formula  symmetry  case  theory  remark  result  expt.
W2CrAlN2  P4mm  -0.5% biaxial strain in the (001) plane  PBEsol  -  a-axis lattice constant 2.875 angstrom; lattice parameter c 8.062 angstrom; D$_{calc}$ 11.83 g cm⁻³; mean nearest-neighbor separation 2.160 angstrom; distance from tungsten to the closest atom in its first coordination shell 2.063 angstrom; longest W bond length in the first coordination shell 2.206 angstrom  -
tetragonal MnFe$_2$PdNi$_8$  P4mm  +1.5% axial strain in the [001] direction  PBE  -  a-axis lattice constant 3.587 angstrom; lattice parameter c 10.90 angstrom; D$_{calc}$ 8.798 g cm⁻³; mean nearest-neighbor separation 2.518 angstrom; distance from palladium to the closest atom in its first coordination shell 2.536 angstrom; longest Pd bond length in the first coordination shell 2.610 angstrom  -
monoclinic In$_2$GaPAs$_2$  Cm  biaxial ε$_∥$ = +1%, (001) plane  PBEsol  -  a-axis lattice constant 13.88 angstrom; length of lattice vector b 4.192 angstrom; lattice parameter c 5.835 angstrom; D$_{calc}$ 5.197 g cm⁻³; mean nearest-neighbor separation 2.467 angstrom; distance from gallium to the closest atom in its first coordination shell 2.368 angstrom  -
PbNi2O3  Cmmm  at 2 GPa  r2SCAN  -  a-axis lattice constant 3.715 angstrom; length of lattice vector b 11.62 angstrom; lattice parameter c 3.667 angstrom; D$_{calc}$ 7.816 g cm⁻³; mean nearest-neighbor separation 1.993 angstrom; distance from nickel to the closest atom in its first coordination shell 1.865 angstrom  -
CdGaS2Cl  P2/m  -  r2SCAN  -  a-axis lattice constant 4.312 angstrom; length of lattice vector b 3.495 angstrom; lattice parameter c 7.807 angstrom; D$_{calc}$ 4.039 g cm⁻³; mean nearest-neighbor separation 2.470 angstrom; lattice angle β of the conventional cell 100.1 °  -
GeSc2SeTe3  Imm2  -0.75% uniaxial strain along [001]  PBEsol  -  a-axis lattice constant 5.715 angstrom; length of lattice vector b 5.807 angstrom; lattice parameter c 11.14 angstrom; D$_{calc}$ 5.609 g cm⁻³; mean nearest-neighbor separation 2.751 angstrom; distance from germanium to the closest atom in its first coordination shell 2.592 angstrom  -
Mg3NiGa9Si5  P-62m  -  PBE  -  a-axis lattice constant 6.817 angstrom; lattice parameter c 7.815 angstrom  -
CaCu5-type LaNi5  P6/mmm  -  PBEsol  -  a-axis lattice constant 4.922 angstrom; lattice parameter c 3.921 angstrom; D$_{calc}$ 8.727 g cm⁻³; mean nearest-neighbor separation 2.491 angstrom  a = 5.019, c = 3.981 Å (CaCu5 type), density 8.3 g/cm³ (298 K, as-cast)
ScTaO4  P-4m2  -  PBE  -  a-axis lattice constant 3.519 angstrom; lattice parameter c 5.247 angstrom; D$_{calc}$ 7.407 g cm⁻³; mean nearest-neighbor separation 2.024 angstrom  -
orthorhombic Nb$_3$CN$_2$  Immm  -  PBE  -  a-axis lattice constant 3.131 angstrom; length of lattice vector b 4.426 angstrom; lattice parameter c 9.519 angstrom; D$_{calc}$ 8.026 g cm⁻³; mean nearest-neighbor separation 2.189 angstrom  -
tetragonal aluminium orthophosphate  I$\bar{4}$  biaxial ε$_∥$ = -1%, (001) plane  r2SCAN  -  a-axis lattice constant 4.947 angstrom; lattice parameter c 7.419 angstrom; D$_{calc}$ 2.231 g cm⁻³; mean nearest-neighbor separation 1.563 angstrom; distance from oxygen to the closest atom in its first coordination shell 1.527 angstrom; longest O bond length in the first coordination shell 1.527 angstrom  unstrained AlPO4 (I-4): a = 4.85, c = 6.6 Å (diffraction); unstrained AlPO4 (phase not stated): density 2.6 g/cm³ (298 K)
orthorhombic Ho$_3$Co$_2$Si$_7$  Amm2  -  PBE  -  a-axis lattice constant 4.048 angstrom; length of lattice vector b 3.983 angstrom; lattice parameter c 24.46 angstrom  -
rhombohedral ordered CdS$_{0.5}$Se$_{0.5}$  R$\bar{3}$m  -  PBE  -  a-axis lattice constant 3.974 angstrom; lattice parameter c 19.51 angstrom; D$_{calc}$ 6.270 g cm⁻³; mean nearest-neighbor separation 2.795 angstrom; distance from selenium to the closest atom in its first coordination shell 2.848 angstrom; longest Se bond length in the first coordination shell 2.848 angstrom  -
orthorhombic ordered SnSe$_{0.5}$Te$_{0.5}$  Amm2  biaxial ε$_∥$ = -1.5%, (001) plane  rev-vdW-DF2  -  a-axis lattice constant 4.379 angstrom; length of lattice vector b 4.327 angstrom; lattice parameter c 12.13 angstrom; D$_{calc}$ 6.417 g cm⁻³; mean nearest-neighbor separation 2.853 angstrom; distance from tellurium to the closest atom in its first coordination shell 2.971 angstrom  -
tetragonal HfWO$_5$  I4mm  under an applied pressure of 12 GPa  r2SCAN  -  a-axis lattice constant 5.305 angstrom; D$_{calc}$ 6.153 g cm⁻³; mean nearest-neighbor separation 1.827 angstrom; longest O bond length in the first coordination shell 1.968 angstrom  -
monoclinic ordered Si$_{2.5}$Ge$_{0.5}$N$_4$  Pm  -1.5% axial strain in the [100] direction  PBEsol  -  a-axis lattice constant 7.581 angstrom; length of lattice vector b 2.954 angstrom; lattice parameter c 7.739 angstrom; D$_{calc}$ 3.569 g cm⁻³; mean nearest-neighbor separation 1.744 angstrom; distance from nitrogen to the closest atom in its first coordination shell 1.725 angstrom  -
hexagonal EuPt$_2$NiGe$_2$  P6$_3$/mmc  -  PBE+U  -  a-axis lattice constant 4.276 angstrom; lattice parameter c 14.18 angstrom  -
rhombohedral ordered Ge$_{1.5}$Si$_{1.5}$N$_4$  R3  -  PBE  -  a-axis lattice constant 9.473 angstrom; lattice parameter c 5.817 angstrom; D$_{calc}$ 4.564 g cm⁻³; mean nearest-neighbor separation 1.781 angstrom  -
monoclinic iron dichloride  C2/m  -  rev-vdW-DF2  not the ground state  a-axis lattice constant 6.214 angstrom; length of lattice vector b 3.444 angstrom; lattice parameter c 6.131 angstrom; D$_{calc}$ 3.410 g cm⁻³; mean nearest-neighbor separation 2.449 angstrom; lattice angle β of the conventional cell 109.8 °  FeCl2 (CdCl2 type, R-3m): density 3.16 g/cm³ (artificial material)
rhombohedral PtAu  R$\bar{3}$m  biaxial ε$_∥$ = +0.8%, (0001) plane  PBEsol  -  a-axis lattice constant 2.840 angstrom; lattice parameter c 13.92 angstrom; D$_{calc}$ 20.09 g cm⁻³; mean nearest-neighbor separation 2.840 angstrom; distance from gold to the closest atom in its first coordination shell 2.840 angstrom; longest Au bond length in the first coordination shell 2.841 angstrom  -
monoclinic Li$_2$MnP$_2$O$_7$  C2/c  -  PBE+U  -  a-axis lattice constant 15.53 angstrom; length of lattice vector b 5.012 angstrom; lattice parameter c 9.015 angstrom; lattice angle β of the conventional cell 114.7 °  -
orthorhombic Pb$_2$ZrSnO$_6$  Pmm2  biaxial ε$_∥$ = +2.4%, (010) plane  PBEsol  -  a-axis lattice constant 4.207 angstrom; length of lattice vector b 8.055 angstrom; lattice parameter c 4.294 angstrom; D$_{calc}$ 8.220 g cm⁻³; mean nearest-neighbor separation 2.128 angstrom; distance from zirconium to the closest atom in its first coordination shell 1.977 angstrom  -
SrPbTi2O6  P4/mmm  at 3 GPa  r2SCAN  -  a-axis lattice constant 3.900 angstrom; lattice parameter c 7.807 angstrom; D$_{calc}$ 6.803 g cm⁻³; mean nearest-neighbor separation 2.107 angstrom; distance from oxygen to the closest atom in its first coordination shell 1.938 angstrom; longest O bond length in the first coordination shell 1.966 angstrom  -
monoclinic Ge$_2$SiC  Cm  -  r2SCAN  -  a-axis lattice constant 11.65 angstrom; length of lattice vector b 3.568 angstrom; lattice parameter c 6.268 angstrom; D$_{calc}$ 4.791 g cm⁻³; mean nearest-neighbor separation 2.073 angstrom; lattice angle β of the conventional cell 99.45 °  -
tetragonal MgNd$_2$Cu$_2$  P4/mbm  biaxial ε$_∥$ = -2.4%, (001) plane  PBEsol  -  a-axis lattice constant 7.380 angstrom; lattice parameter c 4.015 angstrom; D$_{calc}$ 6.679 g cm⁻³; mean nearest-neighbor separation 2.780 angstrom; distance from neodymium to the closest atom in its first coordination shell 2.941 angstrom; longest Nd bond length in the first coordination shell 2.980 angstrom  unstrained MgNd2Cu2 (P4/mbm): a = 7.783, c = 3.84 Å (X-ray diffraction)
SrPbZr2O6  Pmm2  at 2.5 GPa  PBE  -  a-axis lattice constant 4.138 angstrom; length of lattice vector b 8.306 angstrom; lattice parameter c 4.230 angstrom; D$_{calc}$ 6.547 g cm⁻³; mean nearest-neighbor separation 2.158 angstrom  -
ScPb2TaO6  Amm2  +1.5% biaxial strain in the (100) plane  PBE  -  a-axis lattice constant 8.101 angstrom; length of lattice vector b 5.937 angstrom; lattice parameter c 6.039 angstrom; D$_{calc}$ 8.419 g cm⁻³; mean nearest-neighbor separation 2.055 angstrom; distance from scandium to the closest atom in its first coordination shell 2.042 angstrom  -
hexagonal ordered Ga$_{0.5}$Al$_{0.5}$N  P$\bar{6}$m2  -  PBEsol  -  a-axis lattice constant 3.305 angstrom; lattice parameter c 4.428 angstrom; D$_{calc}$ 4.942 g cm⁻³; mean nearest-neighbor separation 1.908 angstrom  -
W3MoO12  Pmm2  -  PBEsol  -  a-axis lattice constant 5.302 angstrom; length of lattice vector b 10.60 angstrom; lattice parameter c 3.956 angstrom; D$_{calc}$ 6.267 g cm⁻³; mean nearest-neighbor separation 1.818 angstrom  -
monoclinic ZrPtSe$_4$  P2/c  biaxial ε$_∥$ = +0.5%, (100) plane  PBE+D3(BJ)  -  a-axis lattice constant 5.896 angstrom; length of lattice vector b 7.173 angstrom; lattice parameter c 6.428 angstrom; D$_{calc}$ 7.361 g cm⁻³; mean nearest-neighbor separation 2.568 angstrom; distance from platinum to the closest atom in its first coordination shell 2.526 angstrom  -
orthorhombic Ba$_2$ScTaO$_6$  Pmm2  -1.5% axial strain in the [100] direction  r2SCAN  -  a-axis lattice constant 4.042 angstrom; length of lattice vector b 8.350 angstrom; lattice parameter c 4.151 angstrom; D$_{calc}$ 7.070 g cm⁻³; mean nearest-neighbor separation 2.148 angstrom; distance from barium to the closest atom in its first coordination shell 2.782 angstrom  -
orthorhombic ordered Hf$_{0.5}$Ti$_{0.5}$Si$_2$  Amm2  +1.5% axial strain in the [100] direction  PBE  -  a-axis lattice constant 3.671 angstrom; length of lattice vector b 3.597 angstrom; lattice parameter c 14.07 angstrom; D$_{calc}$ 6.054 g cm⁻³; mean nearest-neighbor separation 2.551 angstrom; distance from silicon to the closest atom in its first coordination shell 2.422 angstrom  -